* HgP2 (space group Pna21), temperature: 600, bands: hse06, carriers: holes, doping: 19: strained cells' stresses (r2SCAN) longitudinal (P-wave) modulus fed into AMSET 107 GPa
* CuBeAlO3 (space group R3m, no. 160): HSE06 calculated lowest direct bandgap 3.78 eV
* HgGaAlGeP4 (space group P21): HSE06 net magnetization 0.00 Bohr magnetons per atom
* BiN (space group P63mc, no. 186): r2SCAN theoretical density 8.83 g/cc, E_compound − E_competing phases 841 meV/atom, atomisation energy per atom 2.70 eV/atom
* ZnFeAl4O8 (space group F-43m, no. 216): r2SCAN+U net magnetization 0.00 Bohr magnetons per atom
* Cd3Ga2Ti3O12 (space group P1): r2SCANh net magnetization 0.00 Bohr magnetons per atom
* KBa3O2 (space group Pmmn, no. 59): r2SCAN theoretical density 2.83 g/cc, E_compound − E_competing phases 67 meV/atom, atomisation energy per atom 3.89 eV/atom, total DOS at the Fermi energy 0.53 per eV per atom
* V3Ru5CuGe (space group Cm): r2SCAN theoretical density 10.01 g/cc, E_compound − E_competing phases 28 meV/atom, atomisation energy per atom 5.64 eV/atom, total DOS at the Fermi energy 0.32 per eV per atom
* BaCo(SO4)2 (space group C2/m, no. 12): r2SCAN+U E_form -2.03 eV/atom
* SiC (11-20) surface (space group P3m1, no. 156): r2SCAN surface energy 3.11 J m-2; vs lab value: SiC (hexagonal, P63mc): mean surface energy = 3 J/m²
* Ac2Ag3Al5 (space group P4mm, no. 99): PBEsol E_form -0.37 eV/atom
* BiIr2Te3 (space group P-3m1, no. 164): r2SCAN+rVV10 E_form -0.25 eV/atom
* Y3GaN (110) surface (space group Pm-3m, no. 221): r2SCAN E_vac − E_F 2.69 eV
* ordered GeTe0.8Se0.2 (space group R3m, no. 160): r2SCAN+rVV10 E_form -0.06 eV/atom
* ZnGaAlGeN4 (121) surface (space group I-4, no. 82): r2SCAN surface energy 2.50 J m-2
* Li4Be2P2S (space group P-3m1, no. 164): HSE06+D3 E_form -0.94 eV/atom
* Ge2ON2 (space group Cmc21): a calculation of effective masses (r2SCAN on HSE06's structure, without spin-orbit coupling) energy separation between the highest and second-highest valence bands at the VBM k-point 0.14 eV
* zinc-blende ScN (space group F-43m): HSE06 cell volume per atom 14.4 Å³ per atom; vs lab value: ScN (Fm-3m): volume = 11.39 Å³/atom (diffraction)
* Cs2NaCoPd3Te6 (space group R-3m, no. 166): r2SCAN E_form -0.67 eV/atom
* Nb2ON2F (space group P-1, no. 2): r2SCAN incompressibility 225 GPa
* GdMnNi2Cu2 (221) surface (space group Cmmm, no. 65): r2SCAN surface energy 1.71 J m-2
* Li2Ba6AgRe3N12 (space group P21/m, no. 11): r2SCAN E_form -0.90 eV/atom
* BeSiN2 (space group Pca21): r2SCAN+rVV10 net magnetization 0.00 Bohr magnetons per atom
* CsAg2As (space group I41/amd, no. 141): HSE06+D3 net magnetization 0.00 Bohr magnetons per atom
* Sr3MoO6 (space group P1, no. 1): r2SCAN shear modulus G 44 GPa, tensile modulus 115 GPa
* Re4Pt3 (space group P-3m1): r2SCAN r2SCAN resistivity of a square wire of width 8 nm at room temperature 31.6 μΩ·cm
* Pb4MgSe5 (space group C2/m, no. 12): r2SCAN+rVV10 E_form -0.80 eV/atom
* K3La2AsS2 (space group R-3m), spin-orbit: if heavy: linear response in r2SCAN λ_ep (r2SCAN, with any SOC correction) 0.17
* LuCl3 (space group R-3c): HSE06 calculated lowest direct bandgap 6.45 eV
* ScOs2C (space group Immm): rev-vdW-DF2 E_form 0.14 eV/atom
* ScIr2Al (210) surface (space group Fm-3m, no. 225): PBEsol E_vac − E_F 3.97 eV
* Ho2Ni3Si5 (space group Ibam, no. 72): r2SCAN incompressibility 147 GPa